{"compound": "Y₃CuSiS₇", "space_group": "P6₃", "method": "LDA", "calculated widest DOS gap near the Fermi level EF [eV]": 1.660, "calculated gap between the highest occupied and lowest unoccupied levels [eV]": 1.660}
{"compound": "AgBiF₄", "space_group": "I4₁md", "method": "HSE06", "calculated widest DOS gap near the Fermi level EF [eV]": 4.752, "calculated gap between the highest occupied and lowest unoccupied levels [eV]": 4.752}
{"compound": "Ga₃Al₃PAs₅", "space_group": "Pmm2", "system": "Zn atom occupying a Ga lattice site (next to 3 As and 1 P), sublattice concentration 1/6", "method": "HSE06", "calculated widest DOS gap near the Fermi level EF [eV]": 1.632, "calculated gap between the highest occupied and lowest unoccupied levels [eV]": 0.000}
{"compound": "8H polytype of cadmium diiodide", "space_group": "P3m1", "system": "Se atom occupying an I lattice site (site 2 of 8), sublattice concentration 1/24", "lab value": "undoped CdI2 (phase not stated): band gap = 3.48 eV", "method": "HSE06+D3(BJ)", "calculated widest DOS gap near the Fermi level EF [eV]": 1.918, "calculated gap between the highest occupied and lowest unoccupied levels [eV]": 1.018, "total magnetic moment per cell [μB]": 1, "highest spin moment of any atom [μB]": 0.584}
{"compound": "Sr₂TaNO₃", "space_group": "Cmcm", "system": "P atom occupying a N lattice site, 25% P-doped", "method": "mBEEF", "calculated widest DOS gap near the Fermi level EF [eV]": 0.849, "calculated gap between the highest occupied and lowest unoccupied levels [eV]": 0.849}
{"compound": "CdZn2S2Te", "space_group": "Imm2", "system": "Br substituting for Te, 1 in 5", "method": "r2SCAN", "remark": "doubtful: a missing or small moment may come from starting with too little spin, or none", "calculated widest DOS gap near the Fermi level EF [eV]": 1.005, "calculated gap between the highest occupied and lowest unoccupied levels [eV]": 0.000}
{"compound": "SiC₂N₄", "space_group": "Pn3̄m", "system": "Ge atom occupying a N lattice site, sublattice concentration 1/16", "method": "PBEsol", "remark": "doubtful: the cell isn't fully relaxed", "calculated widest DOS gap near the Fermi level EF [eV]": 1.237, "calculated gap between the highest occupied and lowest unoccupied levels [eV]": 0.000}
{"compound": "MgO2", "space_group": "Pa-3", "system": "Be substituting for O, 6.25% Be", "lab value": "MgO2 (Pa-3): optical gap = 4.41 eV (nanostructure, UV-Vis absorption)", "method": "r2SCAN0", "calculated widest DOS gap near the Fermi level EF [eV]": 4.681, "calculated gap between the highest occupied and lowest unoccupied levels [eV]": 4.681}